First-principles data

Crystal & Space group & System & Method & Result & measured \\
\hline
h-BN & - & biaxially strained by -1% in the (0001) plane & rev-vdW-DF2 & energy relative to the unstrained structure 6.293 meV/atom; average in-plane stress (σxx + σyy)/2 (tensile > 0) -11.29 GPa & - \\
tetragonal ordered Zr0.5Hf0.5O2 & P4/mmm, tetragonal & at the lattice parameters of ZrTiO4 & PBE+D3(BJ)-ATM & computed electronic band gap 3.51 eV & - \\
orthorhombic Dy6 Ni2 Sn1 & Immm, orthorhombic & - & PBE & lattice parameter a 9.257 Å; cell length b 9.711 Å; lattice parameter c 10.16 Å & - \\
VO2(B) & C2/m & +2% biaxial strain in the (100) plane & PBEsol & net magnetization 0.33 μB per atom & - \\
hexagonal ordered NiAs0.5Sb0.5 & P-6m2, hexagonal & - & PBEsol & volume per atom 15.4 Å^3/atom & - \\
SnGeSeTe & P4/mmm & - & PBEsol & E_f -0.17 eV/atom & - \\
ReTe2 & Pa-3 & -0.8% biaxial strain in the (110) plane & PBE & crystal density 10.47 g/cm³; average distance from each atom to its closest neighbor 2.693 Å; shortest Te–neighbor distance in the first coordination shell 2.691 Å; longest Te–neighbour distance in the first coordination sphere 3.016 Å; strain along the (110) plane normal 0.601 % & unstrained ReTe2 (orthorhombic, Pbca): density = 9.712 g/cm³ (calculated from lattice constants) \\
orthorhombic Ge1 O6 Si2 & C222, orthorhombic & +3% strain along [010], no Poisson relaxation & PBE0@PBE & computed electronic band gap 7.10 eV & - \\
MgW2 & Fd-3m & - & PBE & Poisson's ratio (Voigt–Reuss–Hill average) 0.329; longitudinal sound speed in the polycrystalline material 4.597 km/s; transverse sound velocity vt of the polycrystalline aggregate 2.320 km/s; ΘD (elastic) 293.9 K & - \\
cubic Ge2 In6 O9 Pt1 & Fm-3m, cubic & biaxially strained by +1% in the (001) plane & HSE06@PBE & computed electronic band gap 2.19 eV & - \\
B2 ZrRu & Pm-3m, cubic & - & MACE-MPA-0 (machine-learned potential) & volume per atom 17.6 Å^3/atom & volume = 17.21 Å³/atom (diffraction) \\
orthorhombic Al1 As2 Ga2 P1 & Imm2, orthorhombic & +2.4% strain along [001], no Poisson relaxation & r²SCAN & computed min. direct gap 1.377 eV & - \\